Computed values

DFT (r2SCAN) predicts that NaHgSbTe4 (space group I-4) has a V/N of 40.5 Å3/atom.
hybrid DFT (HSE06) gives β-molybdenum digermanide (space group I4/mmm) (uniaxial strain ε = -2.4% along [100]) a density of states N(E) averaged over approximately EF ± 0.2 eV of 0.088 states/eV per atom, a total energy per atom referenced to zero strain of 9.065 meV atom⁻¹ and a uniaxial stress (+ tensile, − compressive) of -8.184 GPa.
DFT-PBEsol gives La4C4SO3 (space group Cm) (remark: doubtful) a directionally averaged hole effective mass (harmonic mean) of 1.728 m_e.
mTASK predicts that Al5P4As (space group I-4m2) has a calculated bandgap energy of 2.69 eV.
hybrid DFT (HSE06) gives platinum silicide (space group Cmcm) a density of states N(E) averaged over approximately EF ± 0.2 eV of 0.242 states/eV per atom and a mean Fermi speed of 5.870 10⁵ m/s.
r²SCAN+SOC predicts that LaIrZn (space group P-6m2) (+1.6% uniaxial strain along [1-100]) has a V/N of 22.0 Å3/atom.
Experimentally, SiO2 (P42/mnm) has a highest zone-centre phonon of 966.2 cm⁻¹ (Raman). hybrid DFT (HSE06) predicts that pyrite-type silicon dioxide (remark: without LO-TO splitting) has an ω_max(Γ) of 843 cm-1.
DFT (r2SCAN) gives In4PAsSb2 (space group R3m) (at a pressure of 2 GPa) a calculated bandgap energy of 0.00 eV.
DFT (r2SCAN) predicts that CoTaSi (space group F-43m) has an E_f of -0.62 eV per atom.
PBEsol+D3 predicts that Zn2CaO3 (space group Immm) has an E_f of -2.07 eV per atom.
DFT-PBEsol predicts that Mo2CaO5 (space group P21/m) (under biaxial strain of -1.5% in the (100) plane) (remark: doubtful: it relaxed to a cell whose proportions differ from the given one's by over 8%) has a V/N of 12.6 Å3/atom.
r²SCAN+D3(BJ) gives Na2CsH2F (space group Immm) a V/N of 18.1 Å3/atom.
PBEsol+DMFT predicts that CuNi2 (space group P-3m1) has a largest screened d-shell local moment in the paramagnetic phase of 0.297 Bohr magnetons, a largest unscreened (instantaneous) d-shell local moment of 1.022 Bohr magnetons and an effective mass enhancement of 2.207.
DFT-PBEsol predicts that Ni2PtFeN (space group P4/mmm) (remark: not the ground state) has an E_f of -0.12 eV per atom.
DFT (r2SCAN) gives FeBi3O (space group Pm-3m) (remark: not the ground state) a lowest q = 0 optical phonon frequency ν_opt (minus sign if imaginary) of -80.50 cm-1.
DFT-PBEsol gives ZnCd6S2Se5 (space group R3m) a directionally averaged hole effective mass (harmonic mean) of 0.194 m_e, an arithmetic mean of the Voigt and Reuss shear moduli of 17.13 GPa, a Young's modulus E in the Hill approximation of 46.61 GPa, an elastic tensor component C11 of 82.52 GPa and an elastic tensor component C12 of 43.00 GPa.
r²SCAN+D4 gives Al2CdZn2Se6 (space group P1) a conduction-band effective mass of 0.17 m_e.
DFT (r2SCAN) gives SbBP2 (space group P3m1) (remark: without LO-TO splitting) an ω_max(Γ) of 669 cm-1.
B1WC predicts that KTlSe3 (space group Cmc21) has a V/N of 28.6 Å3/atom.
DFT (r2SCAN) predicts that Al2Ga3N3P2 (space group R3m) has a V/N of 14.4 Å3/atom.
DFT (r2SCAN) gives Rb4HI3 (space group Pm-3m) an E_f of -1.39 eV per atom.
DFT (r2SCAN) gives AlInZnS4 (space group I-4) ((100) plane strained biaxially by +3%, remaining dimensions unchanged) (remark: without LO-TO splitting) an ω_max(Γ) of 424 cm-1.
When unstrained SnO2 (rutile, P42/mnm) is measured, the band gap is 3.5 eV. hybrid DFT (HSE06) predicts that tetragonal rutile stannic oxide (under biaxial strain of -0.75% in the (100) plane) has a calculated bandgap energy of 2.89 eV.
HSEsol gives KAg2PS4 (space group I-42m) a calculated Eg^dir of 2.814 eV.
rVV10 predicts that Re2WO8 (space group P-3m1) has a V/N of 15.6 Å3/atom.
WC predicts that ZnHgSe2 (space group Cm) (remark: doubtful: the gap is so narrow that the bands may be crossed or inverted) has a calculated Eg^dir of 0.016 eV.
In experiments on LiGaS2 (Pna21), the optical gap is 4.02 eV (at 80 K, from a Tauc plot of absorption, on a single crystal). evGW@r²SCAN gives LiGaS2 (space group I-42d) a calculated Eg^dir of 5.392 eV.
PET-OMat-S (machine-learned potential) gives Cu2ThSb2 (space group P-3m1) (on the lattice of Na2ThSb2) (remark: without LO-TO splitting) an ω_max(Γ) of 138 cm-1.
DFT (r2SCAN) gives Mn2CoGe (space group F-43m) (-2% biaxial strain in the (001) plane) (remark: doubtful: the run may have ended in a false, metastable or unconverged electronic or spin state) a lowest q = 0 optical phonon frequency ν_opt (minus sign if imaginary) of 155.1 cm-1.
rVV10 predicts that NiPd2CoFe2 (space group P4mm) has a calculated bandgap energy of 0.00 eV.
DFT-PBEsol gives Pt5Co (space group P4/mmm) a density of states N(E) averaged over approximately EF ± 0.2 eV of 1.381 states/eV per atom, a spin polarization near the Fermi level of -7.92 %, an arithmetic mean of the Voigt and Reuss shear moduli of 86.12 GPa, a Young's modulus E in the Hill approximation of 233.9 GPa, an elastic tensor component C11 of 467.9 GPa and an elastic tensor component C12 of 157.0 GPa.
QSGW gives titanium orthosilicate (space group I-4) (under biaxial strain of +3% in the (001) plane) a calculated bandgap energy of 8.80 eV.